When MnAg2S2 (Cc, no. 9) is calculated with r2SCANh, the heat of formation is -0.6 eV atom⁻¹.

We ran r2SCAN on WCoSi (Imma) and found that its heat of formation is -0.3 eV atom⁻¹.

We ran r2SCAN on Al7Pt4Lu3 (Immm, no. 71) and found that its heat of formation is -1.0 eV atom⁻¹.

When double perovskite FeCoLa2O6 (R-3, no. 148) is calculated with r2SCAN+rVV10, the heat of formation is -2.8 eV atom⁻¹.

When Al2Au4Sc3 (Amm2, no. 38) is calculated with r2SCAN, the heat of formation is -0.8 eV atom⁻¹.

We ran r2SCAN on Mg2IrH7 (Fm-3m) and found that its heat of formation is -0.2 eV atom⁻¹.

When AuLiC2 (P-6m2, no. 187) is calculated with r2SCAN, the heat of formation is 0.2 eV atom⁻¹.

We ran r2SCAN on scandium sesquioxide (R-3c, no. 167) and found that its heat of formation is -3.8 eV atom⁻¹. Experiment gives Sc2O3 (cubic, Ia-3) a formation enthalpy of -1908 kJ/mol (298 K).

When Y2CaSe4 (Fd-3m, no. 227) is calculated with r2SCAN+rVV10, the heat of formation is -2.2 eV atom⁻¹.

We ran PBEsol on Fe6Li5P6 (Cmm2, no. 35) and found that its heat of formation is -0.6 eV atom⁻¹.

When GeTa2O6 (C2/c, no. 15) is calculated with PBE, the heat of formation is -2.5 eV atom⁻¹.

When RhY4Si (P4/mcc, no. 124) is calculated with r2SCAN, the heat of formation is -0.6 eV atom⁻¹.

When cobalt(II) tantalate (C2/c, no. 15) is calculated with r2SCAN+U, the heat of formation is -2.8 eV atom⁻¹.

We ran r2SCAN on Sr2GeTcO6 (P6_3/mmc, no. 194) and found that its heat of formation is -2.4 eV atom⁻¹.

We ran rev-vdW-DF2 on SnNa2GeF6 (Pm, no. 6) and found that its heat of formation is -2.5 eV atom⁻¹.

We ran r2SCAN on Ta2Be3Al (P63/mmc) and found that its heat of formation is -0.3 eV atom⁻¹.

We ran r2SCAN+U on iron(III) oxyfluoride (P4/mbm, no. 127) and found that its heat of formation is -1.9 eV atom⁻¹.

We ran r2SCAN+rVV10 on Sn2BF7 (C2, no. 5) and found that its heat of formation is -2.7 eV atom⁻¹.

We ran PBE on LaBSe3 (Pna2_1, no. 33) and found that its heat of formation is -1.1 eV atom⁻¹.

We ran r2SCAN on Be2Zr7Te2 (C2/m, no. 12) (spin-unpolarized) and found that its heat of formation is -0.4 eV atom⁻¹.

When NaMn2FeO6 (Pmc21) is calculated with r2SCAN, the heat of formation is -1.9 eV atom⁻¹.

We ran r2SCAN+rVV10 on LuNaTe2 (P6_3/mmc, no. 194) and found that its heat of formation is -1.5 eV atom⁻¹.

When CdInAlTe4 (I-4) is calculated with HSE06, the heat of formation is -0.6 eV atom⁻¹.

When NaB6 (Pm-3m, no. 221) is calculated with r2SCAN+rVV10, the heat of formation is 0.0 eV atom⁻¹.

When chromium thiobromide (Pmmn, no. 59) is calculated with r2SCAN+rVV10, the heat of formation is -1.1 eV atom⁻¹.

We ran r2SCAN on ThSrF4 (I4/mcm, no. 140) and found that its heat of formation is -3.7 eV atom⁻¹.

We ran r2SCAN on Zn2PdY (Pmmn, no. 59) and found that its heat of formation is -0.6 eV atom⁻¹.

When Hg10Te9 (R3m, no. 160) is calculated with r2SCAN, the heat of formation is -0.1 eV atom⁻¹.

We ran r2SCAN on Ho2MgO4 (Fd-3m) and found that its heat of formation is -3.5 eV atom⁻¹.

When LiYb2ZnSn2 (P-6m2) is calculated with r2SCAN, the heat of formation is -0.6 eV atom⁻¹.

We ran r2SCAN+rVV10 on iron dichloride (R-3m, no. 166) and found that its heat of formation is -1.1 eV atom⁻¹. In experiments on it, the formation enthalpy is -341.8 kJ/mol (298 K, review of thermochemical data).

We ran PBE on stannic selenide (Pnnm, no. 58) and found that its heat of formation is -0.2 eV atom⁻¹. Experiment gives SnSe2 (P-3m1) a formation enthalpy of -120 kJ/mol (298 K, thermochemical tables).